formula; space group; system; experimental value; method; average volume per atom [Å3/atom]
InGaAl2O6; R3; +2% uniaxial strain along [0001]; -; PET-OMAD-S (machine-learned potential); 9.9
CoCuTe4; P21/c; -; -; PET-OMat-S (machine-learned potential); 22.7
Sr2CuCl4I2; I4/mmm; at 1.5 GPa; -; LDA; 28.4
AuBiTeSe; R3m; -; -; revPBE; 27.6
SiSn; P63mc; -; -; PBE; 27.9
L10 FePd; P4/mmm; -; -; PET-OMat-S (machine-learned potential); 13.8
Zn3MoN4; Pmn21; -; volume 12.33 Å³/atom (295 K, diffraction); PET-OMAD-S (machine-learned potential); 12.0
L10 FePt; -; -; volume 13.80 Å³/atom (diffraction); optB88-vdW; 14.1
Sr2PbO4; Pbam; -1.5% uniaxial strain along [100]; unstrained Sr2PbO4 (Pbam): volume 15.47 Å³/atom (diffraction); PET-OMat-S (machine-learned potential); 16.1
Sr2TiSnO6; Pmm2; -; -; MACE-MPA-0 (machine-learned potential); 13.1
LiNbO3-type MgSiO3; -; -2.4% uniaxial strain along [1-100]; unstrained MgSiO3 (Pbca): volume 10.42 Å³/atom (diffraction); PBEsol; 8.3
ZnCd3O4; P-43m; -; -; PBE; 15.8